Simulation summary

At the PET-OMAD-S (machine-learned potential) level, cubic Ba2TiTaO6 (Fm-3m, no. 225) (external pressure of 1.5 GPa) shows a volume of 13.0 Å³/atom. At the r²SCAN level, rhombohedral Co3NiS6 (R-3, no. 148) shows a volume of 14.7 Å³/atom. At the PET-OMAD-S (machine-learned potential) level, orthorhombic Au2ZnGeS4 (Pmn21, no. 31) shows a volume of 20.7 Å³/atom. At the r²SCAN level, tetragonal In4Al2Sb3As3 (P-4m2, no. 115) (under biaxial strain of +2.4% in the (001) plane) shows a volume of 30.4 Å³/atom. At the r²SCAN level, K2InBiCl6 (R3) shows a volume of 33.9 Å³/atom. At the r2SCAN+D3(BJ) level, C9H3Br2NO2S (C2/c) shows a volume of 13.6 Å³/atom. According to GGA-PBEsol, cubic Ni7Sn (Fm-3m, no. 225) (external pressure of 1.5 GPa) has a volume of 11.4 Å³/atom. At the PET-OMat-S (machine-learned potential) level, tetragonal Ga2SSe2 (I41md, no. 109) (external pressure of 2 GPa) shows a volume of 26.8 Å³/atom. According to MACE-MPA-0+D3(BJ) (machine-learned potential), CuH4WNTe4 (I-4) has a volume of 19.1 Å³/atom. According to PET-OMat-S (machine-learned potential), La4PtO8 (Cmmm) (at 3 GPa) has a volume of 14.4 Å³/atom. At the GGA-PBEsol level, monoclinic Pr2MnIr2 (C2/m, no. 12) shows a volume of 19.7 Å³/atom. At the r²SCAN level, Au3InSb2 (Cmcm) shows a volume of 23.3 Å³/atom. According to MACE-MPA-0 (machine-learned potential), orthorhombic Au2GaSn2 (Cmc21, no. 36) has a volume of 25.2 Å³/atom. According to MACE-MPA-0 (machine-learned potential), HfZr2NbO8 (I4/mmm) has a volume of 11.1 Å³/atom. According to r2SCAN+D3(BJ), monoclinic NbWMoSe6 (Cm, no. 8) (external pressure of 3 GPa) has a volume of 19.7 Å³/atom. According to GFN1-xTB (tight binding), orthorhombic InGa4AlP6 (Pmm2, no. 25) (+1% strain applied along the [001] axis) has a volume of 22.8 Å³/atom. According to SevenNet-l3i5 (machine-learned potential), Mg6GaAl (P4/mmm) has a volume of 20.8 Å³/atom. According to HSE, Ca4Au3Sb (I4/mmm) has a volume of 25.3 Å³/atom. At the rev-vdW-DF2 level, trigonal SnHfS3Te (P3m1, no. 156) shows a volume of 25.1 Å³/atom. According to HISS, tetragonal Tl3MnCl5 (I4/mcm, no. 140) has a volume of 29.4 Å³/atom. At the DFT-LDA level, trigonal RbNiO6I (P312, no. 149) (external pressure of 6 GPa) shows a volume of 13.7 Å³/atom. According to HSE, Sr4MgTe5 (I4/mmm) has a volume of 35.5 Å³/atom. At the DFT-LDA level, monoclinic C8H24Al2N2 (P21/c, no. 14) shows a volume of 7.7 Å³/atom. In the lab, it shows a volume of 9.71 Å³/atom (293 K, diffraction). At the r2SCAN+rVV10 level, trigonal VMo2TaSe8 (P3m1, no. 156) (-1.5% strain applied along the [11-20] axis) shows a volume of 21.0 Å³/atom. At the GFN1-xTB (tight binding) level, cubic IrRu7 (Fm-3m, no. 225) shows a volume of 14.1 Å³/atom. At the r²SCAN level, cubic Mg6SnO8 (Fm-3m, no. 225) (under biaxial strain of +1.5% in the (001) plane) shows a volume of 10.5 Å³/atom. According to r2SCAN+D3(BJ), trigonal Pt3ZrTeSe7 (P3m1, no. 156) has a volume of 22.8 Å³/atom. According to GGA-PBEsol, trigonal CaMn2P2 (P-3m1, no. 164) has a volume of 16.1 Å³/atom. At the PET-OMat-S (machine-learned potential) level, YbPd2 (Fd-3m) shows a volume of 18.5 Å³/atom. At the r²SCAN level, SrSc2ZrO6 (P4/mmm) shows a volume of 12.6 Å³/atom. At the PET-OMat-S (machine-learned potential) level, rhombohedral NbAu4 (R-3m, no. 166) shows a volume of 18.0 Å³/atom. At the PET-OMat-S (machine-learned potential) level, monoclinic Mn5Co3Ni6 (Cm, no. 8) shows a volume of 10.8 Å³/atom.